Computed values

## monoclinic Na₂SnCd₂Te₄ in C2/m
DFT-r2SCAN results
theoretical energy band gap: 0.92 eV

## trigonal Sn₃Ge₈Pb in P3m1, ε_biax = -1.5% in the (112̄0) plane
sX-LDA results
theoretical energy band gap: 0.00 eV

## orthorhombic SbGaO₃ in Pcca
DFT (LDA) results
theoretical energy band gap: 1.53 eV

## cubic Nb₃CrC₄ in Pm3̄m, ε_biax = -1% in the (001) plane
DFT-HSE06 results
theoretical energy band gap: 0.00 eV

## monoclinic BaLaN₄ in C2
DFT-HSE06 results
theoretical energy band gap: 0.00 eV

## cubic Laves phase NbCr₂, ε_biax = +0.5% in the (001) plane
HISS results
theoretical energy band gap: 0.00 eV

## monoclinic TeSe₂ in C2/m, +2% [001] uniaxial strain
HSE06+D3(BJ) results
theoretical energy band gap: 0.28 eV

## rhombohedral SrThCl₆ in R3̄
SG4 results
theoretical energy band gap: 4.99 eV

## orthorhombic potassium aurate in Cmcm, ε_biax = +1.5% in the (001) plane
optPBE-vdW results
theoretical energy band gap: 1.36 eV

## PtTe2 in Pa-3
HSE12 results
theoretical energy band gap: 0.00 eV
measured: PtTe2 (1T monolayer, P-3m1): band gap 0.51 eV (monolayer, film, scanning tunneling spectroscopy)

## orthorhombic SrCaCd₂ in Amm2, lattice parameters set to SrCaAg₂ values
DFT-HSE06 results
theoretical energy band gap: 0.00 eV

## BaSr2In in I4/mmm
DFT-HSE06 results
theoretical energy band gap: 0.00 eV

## orthorhombic sulfur dioxide in Aea2
GW (G₀W₀@HSE06) results
theoretical energy band gap: 6.90 eV

## rhombohedral In₃Al₄P₄Sb₃ in R3m
DFT (LDA) results
theoretical energy band gap: 0.00 eV

## tetragonal AgMn₂GaSe₄ in I4̄2m
PBE0 results
remark: not the ground state
theoretical energy band gap: 2.17 eV

## TiPt2Se6 in P-3m1, at 6 GPa
HISS results
theoretical energy band gap: 0.00 eV